Calculated properties

r²SCAN gives NbAg3 (Fm-3m, #225) a volume of 17 Å³ per atom.
r²SCAN predicts that Ir4NiCu (P3m1, #156) has a volume of 13 Å³ per atom.
PBEsol predicts that SnPb4Se5 (R-3m) has a volume of 28 Å³ per atom.
r²SCAN predicts that σ-Ta2Al (P42/mnm) (-1.2% biaxial strain in the (001) plane) has a volume of 17 Å³ per atom.
PBEsol gives Zn3Hg2S4Se (I-4m2, #119) a volume of 22 Å³ per atom.
r²SCAN predicts that Cu6Ge (R-3m) has a volume of 12 Å³ per atom.
r²SCAN predicts that Mg3PN3 (P6_3/mmc, #194) (at 4.5 GPa) has a volume of 12 Å³ per atom.
r²SCAN gives Pb2MgSi2O7 (P-421m) a volume of 14 Å³ per atom.
MACE-MPA-0+D3(BJ) (machine-learned potential) gives NOCl (Pnma, #62) (at 3 GPa) a volume of 17 Å³ per atom.
r2SCAN+D3(BJ) gives RuCu2O5 (I4mm, #107) a volume of 16 Å³ per atom.
rev-vdW-DF2 gives CO (F-43m, #216) a volume of 10 Å³ per atom.
LDA gives C4H4I2HgN2 (C2/c, #15) (remark: doubtful: it relaxed to a cell whose proportions differ from the given one's by over 8%) a volume of 15 Å³ per atom.
optPBE-vdW gives Ti6C3N2 (C2/m, #12) (-2% biaxial strain in the (010) plane) a volume of 11 Å³ per atom.
r²SCAN predicts that Hf3MoN3 (R3m, #160) has a volume of 13 Å³ per atom.
HSE06+D3(BJ) predicts that CSe2 (Cmce, #64) (at 4 GPa) has a volume of 21 Å³ per atom.
PBEsol gives Ru5Pt4 (I4/mmm) (+2% uniaxial strain along [110]) a volume of 14 Å³ per atom.
r2SCAN+D4 gives PICl6 (P-42_1m, #113) (at 8 GPa) a volume of 23 Å³ per atom.
r²SCAN predicts that HfVCoSi2 (I-4m2, #119) (remark: doubtful: it relaxed to a cell whose proportions differ from the given one's by over 8%) has a volume of 16 Å³ per atom.
r²SCAN gives Y2ScGaN4 (Pmm2) a volume of 13 Å³ per atom.
Measurements on unstrained C4H8N10O8 (P-1) find a volume of 9.79 Å³/atom (296 K, diffraction). r2SCAN+D3(BJ) predicts that C4H8N10O8 (P-1, #2) (-0.8% biaxial strain in the (010) plane) has a volume of 9 Å³ per atom.
PBEsol gives BaLaSe2F (P4/nmm, #129) a volume of 27 Å³ per atom.
PBEsol gives Cd3Mg2Te5 (R3m) (+2.4% biaxial strain in the (0001) plane) a volume of 35 Å³ per atom.
PET-OMat-S (machine-learned potential) predicts that SrFeRhAs2 (C2, #5) has a volume of 19 Å³ per atom.
HSE06 gives Y2Pd6In (P-3m1, #164) a volume of 19 Å³ per atom.
r²SCAN gives PbGe3Si14C2 (Pm, #6) (+1% biaxial strain in the (100) plane) a volume of 20 Å³ per atom.
When LaPt3 (Pm-3m) is measured, the volume is 16.91 Å³/atom (diffraction). PET-OMAD-S (machine-learned potential) gives LaPt3 (Pm-3m) a volume of 19 Å³ per atom.
In experiments on C18H10Cl2N2O4 (P21/c), the volume is 10.73 Å³/atom (300 K, diffraction). SCAN+rVV10 predicts that C18H10Cl2N2O4 (P2_1/c, #14) has a volume of 10 Å³ per atom.
LDA predicts that Cs2AgSiBr5Cl (I4mm, #107) has a volume of 28 Å³ per atom.
PET-OMAD-S (machine-learned potential) predicts that Sc4CSeS2 (P-1) has a volume of 17 Å³ per atom.
r²SCAN predicts that Ir4HgTl3 (P4/mmm, #123) has a volume of 18 Å³ per atom.
PBEsol gives Mn5Co (P-62m) a volume of 10 Å³ per atom.
PBEsol gives Ce2HfO6 (P-3m1) (-3% uniaxial strain along [0001]) a volume of 12 Å³ per atom.